selenium monosulfide (SeS) (P4/mmm)
functional: r²SCAN+rVV10
remark: doubtful: it includes the strain energy of another functional's geometry
mixing energy relative to S and Se in the Cmmm structure: 6.658 meV per atom

Mg2O6SnTi (R3)
functional: MACE-MPA-0+D3(BJ) (machine-learned potential)
bulk modulus: 159 GPa

AsIn3NP (Imm2)
functional: SevenNet-0 (machine-learned potential)
formation energy: 0.0 eV atom⁻¹

alpha-ditantalum carbide
functional: MACE-MPA-0 (machine-learned potential)
atomic volume: 14 Å³ per atom
experimental value: volume 13.77 Å³/atom (293 K, diffraction)

HfS2Se2Sn, substitutional Cl on the S site (ClS) in a sheet, 12.5% Cl substitution
functional: DFT-LDA
electronic DOS in a window of about ±0.4 eV centered on the Fermi energy: 0.112 states/eV per atom

Sb4Se5S (Cm)
functional: PBE+D3(BJ)
energy of mixing ΔE_mix (reference states: Sb2S3 and Sb2Se3, both in space group R-3m): 5.778 meV per atom

PdSbSc (Imm2), neutral vacancy on the Pd sublattice (VPd), +0.75% biaxial strain in the (110) plane of the ordered structure, 24-atom supercell
functional: HSEsol
computed E_LUMO − E_HOMO: 0.069 eV

Al2Ga3InN6 (P3m1), neutral vacancy on the N sublattice (VN) (site 4 of 6), 36 atoms/cell
functional: DFT (PBEsol)
remark: doubtful
total spin moment per cell: 1 μB

PtAuZn2Ge2 (R3m), Si substituting for Ge (next to 1 Au, 3 Pt and 6 Zn), 1 in 8
functional: PET-OMat-S (machine-learned potential)
substitution energy: 0.0 eV

Al2CuIr (P63mc)
functional: DFT (PBEsol)
remark: without LO-TO splitting
highest optical phonon frequency at Γ: 387 cm⁻¹

Bi2CaO6 (Pmn21)
functional: DFT-LDA
computed band gap: 0.5 eV

chalcopyrite silver gallium disulfide(110) surface (I-42d), t_film = 12.0 Å
functional: rev-vdW-DF2
conduction band minimum below the vacuum level: 4.6 eV

BiSb3SeTe5 (Cm)
functional: PBE+D3(BJ)
a: 20.04 Å
unit-cell edge length b: 4.260 Å
length of lattice vector c: 7.372 Å
crystal density: 6.866 g/cc
average nearest-neighbor distance: 2.967 Å
angle β between the conventional lattice vectors a and c: 97.11 °

BiSb2ScSe2Te4, 2D form
functional: DFT (PBE)
formation energy: -0.5 eV atom⁻¹

Al3As2P (P3m1)
functional: SCAN
computed widest gap in the density of states around E_F: 1.700 eV
computed E_LUMO − E_HOMO: 1.700 eV

karrooite (MgTi2O5) (Cmcm), (001) surface, 10.1 Å film
functional: DFT (PBE)
conduction band minimum below the vacuum level: 3.9 eV